Simulation summary

orthorhombic AlBAs2 (No. 24), neutral B antisite on the As site (site 1 of 3), 32-atom cell; HSEsol (remark: doubtful: the k-mesh, or the interpolation on it, may be too coarse); calculated widest band gap in the vicinity of the Fermi level: 0.453 eV; total spin moment m_s of the cell: 0.245 μ_B; maximum local spin moment: 0.039 μ_B
monoclinic GeSi2N4 (No. 9); HSE06@PBE; calculated widest band gap in the vicinity of the Fermi level: 4.727 eV; calculated occupied-unoccupied gap: 4.727 eV
CdZn2Te3 (P63mc), In substituting for Zn (site 1 of 2), 1 in 12; optB88-vdW (remark: doubtful); calculated widest band gap in the vicinity of the Fermi level: 0.458 eV
tetragonal SrS2 (No. 140); LAK; calculated widest band gap in the vicinity of the Fermi level: 2.045 eV; calculated occupied-unoccupied gap: 2.045 eV [experiment: SrS2 (C2/c): band gap 2.47 eV (nanostructure, diffuse reflectance)]
trigonal ordered MoS1.5Se0.5 (No. 156), neutral interstitial F atom, 24-atom cell; PBE+D3(BJ); calculated widest band gap in the vicinity of the Fermi level: 0.570 eV; calculated occupied-unoccupied gap: 0.000 eV [experiment: MoS1.5Se0.5 (alloy, P63/mmc): optical gap 1.79 eV (1 layer, photoluminescence)]
wurtzite CdS (P63mc), Sb substituting for Cd, 25% Sb; DFT (PBEsol); calculated widest band gap in the vicinity of the Fermi level: 0.359 eV; calculated occupied-unoccupied gap: 0.000 eV [experiment: undoped CdS (wurtzite, P63mc): band gap 2.5 eV (bulk)]
orthorhombic Al2GaN3 (No. 36); PBE+D3(BJ); calculated widest band gap in the vicinity of the Fermi level: 3.150 eV; calculated occupied-unoccupied gap: 3.150 eV [experiment: Al2GaN3 (alloy, P63mc): band gap 4.87 eV (film, optical transmittance and reflectance)]
Al2PAs (R3m); optB86b-vdW; calculated widest band gap in the vicinity of the Fermi level: 1.381 eV; calculated occupied-unoccupied gap: 1.381 eV
Na3LiS4 (P3m1), N substituting for S (site 4 of 8), 12.5% N; hybrid DFT (HSE06); calculated widest band gap in the vicinity of the Fermi level: 0.244 eV; calculated occupied-unoccupied gap: 0.000 eV; total spin moment m_s of the cell: 1 μ_B; maximum local spin moment: 0.523 μ_B
monoclinic ZrS2 (No. 14); vdW-DF2; calculated widest band gap in the vicinity of the Fermi level: 0.614 eV; calculated occupied-unoccupied gap: 0.614 eV [experiment: ZrS2 (1T, P-3m1): band gap 1.68 eV]
trigonal ordered Ga0.5Al0.5N (No. 156), substitutional C impurity at the N site (site 5 of 8), 12.5% C; MS2; calculated widest band gap in the vicinity of the Fermi level: 0.674 eV; calculated occupied-unoccupied gap: 0.000 eV
trigonal AlInScN3 (No. 164), substitutional Ti impurity at the Sc site, 1 in 8; PBE0 (remark: doubtful: the k-mesh, or the interpolation on it, may be too coarse); calculated widest band gap in the vicinity of the Fermi level: 2.215 eV; total spin moment m_s of the cell: 0.500 μ_B; maximum local spin moment: 0.288 μ_B